Computed values

## Mo2 N4 W1 Zr1 in P-3m1, -1.5% biaxial (11-20) strain at constant perpendicular cell length
SevenNet-l3i5 (machine-learned potential) results
strain energy Es: 14.06 meV/atom
average of the two in-plane principal stresses (tension taken as positive): -13.87 GPa

## Co1 Mn1 O6 Sn2 in R3, +3% (0001) biaxial strain
DFT-PBE results
remark: not the ground state
a: 5.550 angstrom
cell length c: 13.83 angstrom
crystal density: 6.040 g/cm^3
mean nearest-neighbor separation: 2.104 angstrom
shortest center-to-vertex distance in the O coordination polyhedron: 2.097 angstrom
longest O–neighbour distance in the first coordination sphere: 2.410 angstrom

## ordered FeCo₂In₀.₅Al₀.₅ in R-3m, +1.2% (0001) biaxial strain
SevenNet-l3i5 (machine-learned potential) results
volume: 12.7 A^3/atom

## Ag1 B4 C4 In1 in P2/m
PET-MAD-S 1.6 (machine-learned potential) results
formation energy per atom: 0.21 eV/atom

## ordered Sn₀.₄Si₀.₁Ge₀.₅ in Imm2, +3% uniaxial deformation along [010], cell otherwise fixed
GFN1-xTB (tight binding) results
strain energy Es: 7.012 meV/atom
stress along the uniaxial loading direction (positive for tension): 2.658 GPa

## ordered Cs₀.₅Rb₀.₅AuO₂ in Amm2
MACE-MPA-0+D3(BJ) (machine-learned potential) results
remark: doubtful: it relaxed to a cell whose proportions differ from the given one's by over 8%
bulk modulus B: 36 GPa

## Ni2CuSn in F-43m
r2SCAN+rVV10 results
density of states within about 0.2 eV of the Fermi energy: 0.534 states/eV per atom
mean carrier speed at the Fermi energy: 6.428 10⁵ m/s

## Ca1 Pb3 in Pm-3m
AM05 results
lowest Γ-point phonon frequency excluding acoustic modes (imaginary reported as negative): 36.47 1/cm

## Hf1 O6 Pb2 Sn1 in Amm2
DFT-PBEsol results
hole conductivity effective mass (directional harmonic mean): 0.628 m0

## cubic lead hafnium oxide
mBJ results
theoretical direct band gap: 3.507 eV
experiment: PbHfO3 (perovskite, Pbam): band gap 3.4 eV (optical measurement)

## ScInN2 in R-3m
revPBE results
lowest Γ-point phonon frequency excluding acoustic modes (imaginary reported as negative): 124.7 1/cm

## ordered PbHf₀.₅Zr₀.₅O₃ in P4/mmm, in the Pb₂HfTiO₆ lattice
DFT-PBEsol results
mean nearest-neighbor separation: 2.174 angstrom
average Zr-site bond length (6 nearest neighbors): 2.015 angstrom

## Ag1 Au4 In2 Sn1 in Pmm2, [100] axis strained uniaxially by -1.5%
DFT (LDA) results
density of states within about 0.2 eV of the Fermi energy: 0.322 states/eV per atom

## GaSe (gallium monoselenide), freestanding sheet
DFT-HSE06 results
ionization energy: 6.35 eV

## Ag1 Al5 Mo1 W1 in P4/mmm, +2.4% (100) biaxial strain
EAM (force field) results
volume: 17.3 A^3/atom

## Co3 Cu3 Sn2 in Pmm2
PET-OMat-S (machine-learned potential) results
formation energy per atom: 0.08 eV/atom